Simulation summary

Ga3P2As (space group Imm2) by DFT-LDA -> volume 20.8 Å^3/atom
W2MoSi6 (space group C222), under biaxial strain of -0.5% in the (001) plane by PBE0 -> calculated min. direct gap 1.786 eV
Zn2SeTe (space group P3m1) by GW (G₀W₀@LDA) -> calculated min. direct gap 1.170 eV; vs lab value: ZnSe0.5Te0.5 (alloy, F-43m): band gap = 2.12 eV
cuprite cuprous oxide, +0.75% uniaxial strain parallel to [001] by PBE+D3(BJ) -> lowest zone-center optical phonon frequency (negative if imaginary) 63.08 cm⁻¹
bismuth tantalate (BiTaO4) (space group Cmc21), uniaxial [100] strain of +1.5%, laterally clamped by DFT (PBE) -> hole effective mass (harmonic mean over directions) 1.396 m₀, energy difference ΔE with respect to the unstrained lattice 3.372 meV/atom, applied uniaxial stress (σ > 0 for tension) 5.253 GPa
VReS2Se2 (space group P3m1), in the unit cell of MoReS2Se2 by PBE+D3(BJ) -> N(E) within ~0.2 eV of EF 0.816 states/eV per atom, near-EF spin polarization -13.60 %, largest on-site spin moment 0.504 μ_B
In2GaAlO6 (space group P-6m2), at 3 GPa by SevenNet-l3i5 (machine-learned potential) -> lowest zone-center optical phonon frequency (negative if imaginary) 86.56 cm⁻¹
CdNi2Cl6, sheet by HSE06 hybrid DFT -> electron affinity χ 3.89 eV
PtPdGeSi (space group Pmn21) by DFT (PBEsol) -> E_form -0.60 eV per atom
WMoSe6 (space group P4mm) by PET-OMAD-S (machine-learned potential) -> lowest zone-center optical phonon frequency (negative if imaginary) -65.10 cm⁻¹
VSn2PtS8, sheet, -1.6% biaxial strain in its plane by HSE06 hybrid DFT -> net magnetization 0.08 μB/atom
Ge5Si3 (space group P3m1), under biaxial strain of +0.5% in the (0001) plane by GFN1-xTB (tight binding) -> energy difference ΔE with respect to the unstrained lattice 0.559 meV/atom, mean in-plane stress σ∥ (positive = tensile) 0.773 GPa
AuMn (space group Pm-3m), in the unit cell of AuZn by MS2 -> calculated bandgap energy 0.00 eV; vs lab value: unstrained AuMn (phase not stated): band gap = 0 eV (metallic, no gap)
Ti2MoN3 (space group P-3m1), at 4.5 GPa by WC -> N(E) within ~0.2 eV of EF 0.502 states/eV per atom
Hg3SiO5 (space group P4/nmm) by MACE-MPA-0 (machine-learned potential) -> volume 14.4 Å^3/atom
LiIn (space group Fd-3m) by DFT (PBEsol) -> E_form -0.30 eV per atom
CdSn3O4 (space group P4mm) by MACE-MPA-0 (machine-learned potential) (remark: doubtful: it includes the strain energy of another functional's geometry) -> E_form -1.25 eV per atom
HfCl4 (space group P2/c) by PBE+D3(BJ) -> E_form -1.95 eV per atom; vs lab value: formation enthalpy = -991.9 kJ/mol (298 K)
NbWTe4 (space group P-6m2), +2.4% uniaxial strain parallel to [1-100] by rev-vdW-DF2 -> volume 26.3 Å^3/atom
PtSn2 (space group I4/mmm) by rSCAN -> N(E) within ~0.2 eV of EF 0.495 states/eV per atom, ⟨vF⟩ 9.027 10⁵ m/s
fcc tin by PET-OMat-S (machine-learned potential) -> volume 28.0 Å^3/atom; vs lab value: Sn (I41/amd): volume = 27.06 Å³/atom (298 K, diffraction)
vacancy-ordered double perovskite cesium hexachlorostannate (space group Fm-3m), +0.8% uniaxial strain parallel to [001] by r²SCAN+D3(BJ) -> volume 30.6 Å^3/atom; vs lab value: unstrained Cs2SnCl6 (Fm-3m): volume = 30.97 Å³/atom (diffraction)
Al6P2AsSb3 (space group Pmm2) by RPBE -> hole effective mass (harmonic mean over directions) 0.254 m₀
Zr2V2WRe (space group C2/m) by DFT (PBEsol) -> volume 16.8 Å^3/atom